{"compound": "Ag2InRh3", "space_group": "P4/mmm, No. 123", "method": "SevenNet-0 (machine-learned potential)", "G_VRH [GPa]": 41.11, "VRH Young's modulus [GPa]": 113.7, "elastic stiffness constant C11 [GPa]": 187.1, "elastic stiffness constant C12 [GPa]": 152.2, "elastic stiffness constant C13 [GPa]": 151.6, "elastic stiffness constant C33 [GPa]": 179.3}
{"compound": "Ba3P4Pd2", "space_group": "C2/m, No. 12", "method": "PET-OMat-S (machine-learned potential)", "G_VRH [GPa]": 35.82, "VRH Young's modulus [GPa]": 90.36, "Poisson's ratio νH in the Hill approximation": 0.261, "polycrystalline longitudinal elastic wave velocity vl [km/s]": 4.421, "S-wave velocity of the polycrystalline material [km/s]": 2.513, "Debye temperature (elastic) [K]": 286.9}
{"compound": "lithium iodide", "space_group": "P6_3/mmc, No. 194", "experiment": "LiI (Fm-3m): Poisson's ratio 0.264 (single crystal, 300 K); LiI (NaCl structure, Fm-3m): shear modulus 10.89 GPa (polycrystal, 298 K, Voigt-Reuss-Hill average of single-crystal constants, from single-crystal elastic constants), Young's modulus 27.45 GPa (polycrystal, 298 K, Voigt-Reuss-Hill average of single-crystal constants, from single-crystal elastic constants), longitudinal speed of sound 2.844 km/s (polycrystal, derived from elastic constants and density, VRH average), transverse speed of sound 1.609 km/s (polycrystal, derived from elastic constants and density, VRH average)", "method": "vdW-DF-C09", "G_VRH [GPa]": 15.43, "VRH Young's modulus [GPa]": 38.33, "Poisson's ratio νH in the Hill approximation": 0.242, "polycrystalline longitudinal elastic wave velocity vl [km/s]": 3.242, "S-wave velocity of the polycrystalline material [km/s]": 1.892}
{"compound": "C8H24Ga2N2", "space_group": "P21/c", "method": "rVV10", "G_VRH [GPa]": 4.39, "VRH Young's modulus [GPa]": 11.54, "Poisson's ratio νH in the Hill approximation": 0.314}